{"compound": "Ti2CF2", "system": "neutral F vacancy defect in a sheet, simulation box of 45 atoms", "method": "r2SCAN+D3(BJ)-ATM", "remark": "doubtful", "vacuum work function [eV]": 4.46}
{"compound": "chalcopyrite ZGP", "space_group": "I-42d, no. 122", "system": "substitutional Ir on the Ge site, site fraction 1/8", "method": "r2SCAN", "unit-cell parameter a [Å]": 5.449, "c-axis lattice parameter [Å]": 10.66, "mean distance between the dopant and its 4 nearest neighbours [Å]": 2.262, "change in average atomic volume [%]": -0.553}
{"compound": "monoclinic AlFr2Sb2", "space_group": "C2/c, no. 15", "system": "neutral Al on the Sb site, 30-atom simulation cell, with respect to the elemental phases", "method": "HSE06", "remark": "doubtful: it includes the strain energy of another functional's geometry", "E_form [eV]": 0.27}
{"compound": "W2Sn2Te3S5", "space_group": "P1", "method": "BEEF-vdW", "remark": "doubtful: the cells may differ in a second way, such as a distortion that only some of them made, so their differences needn't come from the stated change", "DOS within ~0.4 eV of E_F [states/eV per atom]": 0.461}
{"compound": "Ta2Mn3Si", "space_group": "P63/mmc", "system": "(10-10) surface, 4.2 Å film", "method": "HSE06", "net magnetic moment μ [μB per atom]": 1.55}
{"compound": "VHfTaC3", "space_group": "P3m1", "method": "TM", "DOS within ~0.4 eV of E_F [states/eV per atom]": 0.365}
{"compound": "cubic RuTaLiSi", "space_group": "F-43m, no. 216", "method": "PBEsol", "minimum optical phonon frequency ω_min at the Γ point (imaginary modes negative) [1/cm]": 212.4}
{"compound": "BaSiF6", "space_group": "R-3m", "method": "r2SCAN", "ΔE_f [eV/atom]": -3.84, "lab value": "formation enthalpy -2894 kJ/mol (298 K)"}
{"compound": "La2Zn6SiGe", "space_group": "Amm2", "method": "WC", "volume [Å³/atom]": 18.4}
{"compound": "orthorhombic SnTi2", "space_group": "Cmcm, no. 63", "system": "(001) surface plane, 6.6 Å thick layer", "method": "PBEsol", "γ_surf [J/m2]": 1.81}
{"compound": "hexagonal In3AgAu2Ca3", "space_group": "P-62m, no. 189", "method": "r2SCAN+SOC", "remark": "doubtful: it includes the strain energy of another functional's geometry", "ΔE_f [eV/atom]": -0.67}
{"compound": "Ag4Al3", "space_group": "R3", "system": "neutral Ag-on-Al antisite, 28-atom cell", "method": "r2SCAN", "DOS within ~0.4 eV of E_F [states/eV per atom]": 0.258}
{"compound": "fluorite-type cobalt disilicide", "space_group": "Fm-3m, no. 225", "method": "LDA", "volume [Å³/atom]": 12.2, "lab value": "volume 12.87 Å³/atom (diffraction)"}
{"compound": "tetragonal Co2Fe6N", "space_group": "I4/mmm, no. 139", "method": "HSE06", "DOS within ~0.2 eV of E_F [states/eV per atom]": 0.131, "spin polarisation near the Fermi level [%]": 24.99, "largest single-site spin moment (m_max) [μ_B]": 3.148}
{"compound": "orthorhombic MoScB2", "space_group": "Amm2, no. 38", "system": "neutral Sc on the Mo site, 28-atom simulation cell, with respect to the elemental phases", "method": "vdW-DF3-opt1", "remark": "doubtful: it includes the strain energy of another functional's geometry", "E_form [eV]": 0.45}
{"compound": "tetragonal Mo3Ge2Si4", "space_group": "I4/mmm, no. 139", "system": "(110) surface plane, 9.1 Å thick layer", "method": "r2SCAN", "γ_surf [J/m2]": 2.09}
{"compound": "orthorhombic Zn2MgS2Te", "space_group": "Imm2, no. 44", "system": "substitutional Ca on the Mg site, site fraction 1/5", "method": "DD-RSH-CAM", "calculated width of the largest electronic gap close to E_F [eV]": 2.383, "calculated occupied-unoccupied gap [eV]": 2.383}
{"compound": "tetragonal GaNiFe2", "space_group": "I4/mmm, no. 139", "system": "(100) surface plane, 5.2 Å thick layer", "method": "BEEF-vdW", "net magnetic moment μ [μB per atom]": 1.33}
{"compound": "tetragonal Ag4HfMg5", "space_group": "P4/mmm, no. 123", "method": "r2SCAN", "DOS within ~0.2 eV of E_F [states/eV per atom]": 0.444}
{"compound": "triclinic PbAuNaSe2", "space_group": "P-1, no. 2", "system": "neutral Se self-interstitial, 30-atom simulation cell, with respect to the elemental phases", "method": "PBEsol", "E_form [eV]": 0.83}
{"compound": "rhombohedral Cu2AuLa", "space_group": "R3m, no. 160", "method": "MACE-MPA-0 (machine-learned potential)", "Voigt–Reuss–Hill shear modulus [GPa]": 24.36, "aggregate Young's modulus Y (VRH) [GPa]": 66.27, "single-crystal elastic constant C11 [GPa]": 122.1, "single-crystal elastic constant C12 [GPa]": 61.59, "single-crystal elastic constant C13 [GPa]": 59.22, "single-crystal elastic constant C33 [GPa]": 108.0}
{"compound": "UAsTe", "space_group": "P4/nmm", "method": "PBEsol", "unit-cell parameter a [Å]": 4.075, "c-axis lattice parameter [Å]": 8.629, "theoretical density [g/cc]": 10.21, "avg. NN distance r_NN [Å]": 2.968, "shortest interatomic distance [Å]": 2.882, "lab value": "a = 4.167, c = 8.764 Å (diffraction); UAsTe (UGeTe type, I4/mmm): density 9.836 g/cm³ (X-ray diffraction)"}
{"compound": "PtGaS", "space_group": "P21", "method": "r2SCAN", "shortest interatomic distance [Å]": 2.356}
{"compound": "HfNiGe", "space_group": "Pnma", "system": "(010) surface, 3.8 Å film", "method": "HSE06", "remark": "doubtful", "calculated minimum direct band gap [eV]": 0.546}
{"compound": "hexagonal molybdenum digermanide (MoGe2)", "space_group": "P6222, no. 180", "system": "(0001) surface plane, 13.5 Å thick layer", "method": "MS0", "vacuum work function [eV]": 4.27}
{"compound": "Co3AsO8", "space_group": "R-3m", "system": "Te substituting for As, 1 in 4", "method": "PBEsol", "substitution energy [eV]": 0.79}
{"compound": "rhombohedral FeLa2LiO6", "space_group": "R-3, no. 148", "system": "substitutional In on the Li site, site fraction 1/4", "method": "r2SCAN", "remark": "not the ground state", "unit-cell parameter a [Å]": 5.530, "c-axis lattice parameter [Å]": 13.23, "mean distance between the dopant and its 6 nearest neighbours [Å]": 2.097, "change in average atomic volume [%]": 4.178}
{"compound": "Ga2PSb", "system": "(010) film, about 7 Å thick ({11-20} on the underlying hexagonal axes), with Al for the outermost Ga", "method": "r2SCAN", "remark": "doubtful", "DOS within ~0.2 eV of E_F [states/eV per atom]": 0.418}
{"compound": "orthorhombic AlCuTi", "space_group": "Amm2, no. 38", "method": "LDA", "DOS within ~0.4 eV of E_F [states/eV per atom]": 0.928, "spin polarisation near the Fermi level [%]": -1.74, "largest single-site spin moment (m_max) [μ_B]": 0.910}
{"compound": "rhombohedral Fe9Zr2Hf", "space_group": "R-3m, no. 166", "method": "r2SCAN", "volume [Å³/atom]": 14.2}
{"compound": "Cd3ZnSeTe3", "space_group": "Pmm2", "system": "Sb substituting for Cd (next to 1 Se and 3 Te), 1 in 12", "method": "HSE06", "remark": "doubtful: it includes the strain energy of another functional's geometry", "substitution energy [eV]": 2.76}
{"compound": "monoclinic BeSb2", "space_group": "C2/c, no. 15", "method": "PBEsol", "bulk elastic modulus [GPa]": 56}